crystal & symmetry & method & remark & result & measured \\
\hline
Na$_2$MnCl$_6$ & R$\bar{3}$ & r²SCAN+rVV10 & - & ρ$_{calc}$ 2.56 g/cm3; cohesive energy E$_c$ 3.14 eV per atom & - \\
Sr2MnPdO5 & P4/mmm & r2SCAN & - & ρ$_{calc}$ 6.12 g/cm3; signed distance to the hull of all other phases (positive above) 89 meV per atom; cohesive energy E$_c$ 5.02 eV per atom; density of states at the Fermi level 0.13 per eV per atom & - \\
BiCrCl6 & P63 & r²SCAN+U+rVV10 & - & cell volume per atom 27.9 Å^3/atom & - \\
Bi$_2$MoO$_6$ & Pca2$_1$ & r²SCAN+U & - & cell volume per atom 13.9 Å^3/atom & volume = 13.59 Å³/atom (diffraction) \\
RbMnFeSe$_3$ & Ama2 & r²SCAN+rVV10 & - & magnetization M 0.00 μ_B/atom & - \\
CsSnBi & Imm2 & HSE06 & - & computed smallest valence-to-conduction band separation at the same k-point 1.02 eV & - \\
TlSb$_4$F$_{13}$ & I$\bar{4}$ & r2SCAN & - & ρ$_{calc}$ 5.20 g/cm3; signed distance to the hull of all other phases (positive above) -8 meV per atom; cohesive energy E$_c$ 3.76 eV per atom & - \\
Sr$_2$ZnO$_2$I$_2$ & Cmce & r²SCAN+rVV10 & - & ρ$_{calc}$ 5.33 g/cm3; signed distance to the hull of all other phases (positive above) 16 meV per atom; cohesive energy E$_c$ 4.23 eV per atom & - \\
Cs2P3 & Fmmm & HSE06 & - & computed band-gap energy 1.37 eV & - \\
HgB2O4 & C2/c & r2SCAN & - & E$_f$ -1.92 eV per atom & - \\
MnNi$_6$GeTe & Amm2 & r²SCAN+rVV10 & the magnetic order is undecided & maximum atomic magnetic moment μ$_{max}$ 3.54 μ_B; magnetisation μ$_{0M}$ 0.00 T; spin polarization ratio at the Fermi energy (absolute value) 0.0 %; energy change from FM to the most stable non-FM ordering -1 meV per magnetic atom & - \\
NdAsS & Pnma & PBE & 4f moments left out & magnetization M 0.00 μ_B/atom & - \\